Computed values

We ran r²SCAN on the (210) surface of RuGe (Pm-3m) and found that its vacuum work function is 4.62 eV.

When NdN (F-43m) is calculated with r²SCAN, the volume is 20.9 Å³ per atom. As measured, NdN (Fm-3m) has a volume of 16.58 Å³/atom (diffraction).

When SrCu₂Al₂ (1 1 4) (I4/mmm) is calculated with r²SCAN, the vacuum work function is 3.29 eV.

We ran r²SCAN+rVV10 on Cd₇(BF₄)₂S₆ (P-4) and found that its volume is 19.2 Å³ per atom.

We ran r²SCAN on Ti₃N₄ (Pm-3m) and found that its formation energy per atom is -1.42 eV/atom.

We ran DD-RSH-CAM with spin-orbit coupling on BaZn(PO4)F (P21/c) and found that its calculated band gap is 8.83 eV.

When Ta3Re4Al (I4/mmm) is calculated with GGA-PBEsol, the theoretical density is 17.57 g/cm^3, the ΔE vs. competing phases is 69 meV/atom and the electronic DOS g(EF) is 0.56 per eV per atom.

When Hf₂Sn (0 1 0) (C2/m) is calculated with r²SCAN, the surface energy γ is 1.54 J m⁻².

When BeCO₃ (P4₁22) is calculated with G₀W₀@r²SCAN, the calculated QP gap at the G0W0 level is 10.19 eV.

We ran r²SCAN on Rb2Cu5Te5 (Cmcm) and found that its net magnetization is 0.00 μB/atom.

We ran r²SCAN on CuBe₃ (0001) (R3m) (remark: on the first side of (0001), with the saddle 0.25 eV below the gas) and found that its r2SCAN H₂O(g) dissociative chemisorption barrier is 0.00 eV.

When Ag₆Mo₂O₉ (R-3m) is calculated with r²SCAN, the calculated direct band gap is 0.62 eV.

When Tl2Ag2GeS4 (C222) is calculated with r²SCAN, the formation energy per atom is -0.33 eV/atom.

When Ti₁₉N₂₀ (I4/m) is calculated with r²SCAN, the volume is 9.6 Å³ per atom.

We ran r²SCAN+U with 5 eV on Ni and 5 eV on Co on NiCoO₂ (10-14) (R-3m) (on: cation, u: Ni 5 Co 5) and found that its energy of adsorption of CO at a metal or metalloid ion site is -0.36 eV, its energy of adsorption of H₂O at a metal or metalloid ion site is -0.60 eV and its cation-site adsorption energy of CO relative to that of H₂O is 0.24 eV.

When Ca₃Bi₂Sc₃S₄ (01-14) (P-3m1) is calculated with r²SCAN, the surface energy γ is 0.49 J m⁻².